| formula | symmetry | system | functional | remark | top optical phonon [cm-1] | expt. |
|---|---|---|---|---|---|---|
| rhombohedral InAlS3 | R3c, No. 161 | - | PET-OMAD-S (machine-learned potential) | without LO-TO splitting | 366 | - |
| orthorhombic Mg2PN3 | Cmc2_1, No. 36 | - | N12 | without LO-TO splitting | 1001 | - |
| Ga5NAs4 | Imm2 | - | GGA-PBEsol | without LO-TO splitting | 561 | - |
| hexagonal SrAuSb | P6_3/mmc, No. 194 | - | r²SCAN | without LO-TO splitting | 148 | - |
| hexagonal cadmium telluride | - | at 4 GPa | r²SCAN | without LO-TO splitting | 165 | CdTe (F-43m) at ambient pressure: highest zone-centre phonon 141 cm⁻¹ (Raman scattering) |
| rhombohedral Cs3Au3P2 | R-3m, No. 166 | under uniaxial strain of +0.75% in the [11-20] direction | GGA-PBEsol | without LO-TO splitting | 319 | - |
| monoclinic Y3H3I2ClBr3 | Cm, No. 8 | - | r²SCAN+D3(BJ) | without LO-TO splitting | 1145 | - |
| SrNiZnGa | R3m | on the lattice of SrAgZnGa | MACE-MPA-0 (machine-learned potential) | without LO-TO splitting | 160 | - |
| trigonal ZrSi5C4Ge2 | P3m1, No. 156 | - | PET-MAD-S 1.6 (machine-learned potential) | without LO-TO splitting | 856 | - |
| rhombohedral ordered Mg0.75Cd0.25S0.25Te0.75 | R3m, No. 160 | - | r²SCAN+D3(BJ)-ATM | without LO-TO splitting | 305 | - |
| monoclinic Ba2YAg5S6 | C2/m, No. 12 | - | GGA-PBEsol | without LO-TO splitting | 329 | - |
| orthorhombic Ga2AlAsP4 | Amm2, No. 38 | - | r²SCAN | without LO-TO splitting | 455 | - |